DFT results

When monoclinic YLuAl2O6 (No. 14) is calculated with r2SCAN, the volume per atom is 12.0 Å³ per atom.
We ran PBEsol on Sn2CGe (Pm) (at 12 GPa) and found that its volume per atom is 16.8 Å³ per atom.
We ran MEAM (force field) on rhombohedral Co3Cu4 (No. 166) and found that its volume per atom is 11.6 Å³ per atom.
We ran Stillinger-Weber (force field) on Zn2SeTe (P3m1) (+2% biaxial strain in the (0001) plane) and found that its volume per atom is 26.3 Å³ per atom.
When HfTi3O8 (Cmmm) (-1.5% uniaxial strain along [010]) is calculated with PBEsol, the volume per atom is 10.7 Å³ per atom.
We ran PET-OMAD-S (machine-learned potential) on monoclinic NbNiGe2Si2 (No. 5) (under 5 GPa pressure) and found that its volume per atom is 14.0 Å³ per atom.
When trigonal GeTiO4 (No. 164) (+0.75% uniaxial strain parallel to [11-20]) is calculated with rigid-ion Morse (force field), the volume per atom is 22.0 Å³ per atom.
We ran r2SCAN on La2Pd2ZnSn (Pc) (-1.2% biaxial strain in the (100) plane) and found that its volume per atom is 23.7 Å³ per atom.
Experiment gives unstrained Sn (I41/amd) a volume of 27.05 Å³/atom (diffraction). When cubic tin (No. 225) (-1.2% uniaxial strain parallel to [111]) is calculated with GFN1-xTB (tight binding), the volume per atom is 20.0 Å³ per atom.
We ran PET-OMat-S (machine-learned potential) on rhombohedral HfWMoC2 (No. 160) and found that its volume per atom is 12.7 Å³ per atom.
Experiment gives unstrained Mg2Pb (Fm-3m) a volume of 26.38 Å³/atom (293 K, diffraction). We ran r2SCAN on antifluorite magnesium plumbide (+3% uniaxial strain parallel to [001]) and found that its volume per atom is 26.9 Å³ per atom.
We ran LDA on trigonal TeSe (No. 154) (under biaxial strain of -1.6% in the (0001) plane) and found that its volume per atom is 26.9 Å³ per atom.